{"formula": "Ru2NbTi", "sg": "Fm-3m, No. 225", "xc": "PET-OMAD-S (machine-learned potential)", "volume per atom [Å3/atom]": 14.8}
{"formula": "Au3Zn", "sg": "Pm-3m, No. 221", "xc": "HSEsol", "volume per atom [Å3/atom]": 16.2, "experimental value": "Au3Zn (Cmce): volume 16.26 Å³/atom (diffraction)"}
{"formula": "ScB2C2", "sg": "I4/mcm, No. 140", "xc": "rev-vdW-DF2", "volume per atom [Å3/atom]": 9.0}
{"formula": "B4PAsSb2", "sg": "Pmm2, No. 25", "case": "at 6 GPa", "xc": "HSE06", "volume per atom [Å3/atom]": 14.5}
{"formula": "ordered Ba0.5Ca0.5AgAs", "sg": "P-3m1, No. 164", "xc": "r²SCAN", "volume per atom [Å3/atom]": 24.9}
{"formula": "AlAu2Cd", "sg": "Cm, No. 8", "xc": "r²SCAN", "volume per atom [Å3/atom]": 17.9}
{"formula": "ZrAuCu4", "sg": "F-43m", "xc": "AM05", "volume per atom [Å3/atom]": 13.6}
{"formula": "Pb2Cu2ScCa", "sg": "P-3m1, No. 164", "xc": "optB86b-vdW", "volume per atom [Å3/atom]": 21.9}
{"formula": "CdZnMgSe2Te", "sg": "P1, No. 1", "xc": "r²SCAN", "volume per atom [Å3/atom]": 27.9}
{"formula": "ordered Ge0.5Si1.5C3", "sg": "Cm, No. 8", "case": "at 15 GPa", "xc": "r2SCAN+SOC", "volume per atom [Å3/atom]": 9.2}
{"formula": "VTaC", "sg": "P21/m", "xc": "r2SCAN+SOC", "volume per atom [Å3/atom]": 12.4}
{"formula": "Zn3PCl2I", "sg": "Pm, No. 6", "xc": "MACE-MPA-0+D3(BJ) (machine-learned potential)", "volume per atom [Å3/atom]": 25.5}
{"formula": "Al2Ga2N3P", "sg": "Cmm2, No. 35", "case": "+1% biaxial strain in the (001) plane", "xc": "MS0", "volume per atom [Å3/atom]": 13.1}
{"formula": "Pt3Ir5", "sg": "P4/mmm, No. 123", "case": "at 2.5 GPa", "xc": "r2SCAN+SOC", "volume per atom [Å3/atom]": 14.5}
{"formula": "delafossite InCuO2", "sg": "R-3m, No. 166", "case": "+0.75% uniaxial strain along [11-20]", "xc": "r²SCAN", "volume per atom [Å3/atom]": 13.7, "experimental value": "unstrained InCuO2 (R-3m): volume 13.60 Å³/atom (diffraction)"}
{"formula": "AuRbS", "sg": "Cmcm, No. 63", "xc": "r²SCAN", "volume per atom [Å3/atom]": 30.3, "experimental value": "volume 29.63 Å³/atom (diffraction)"}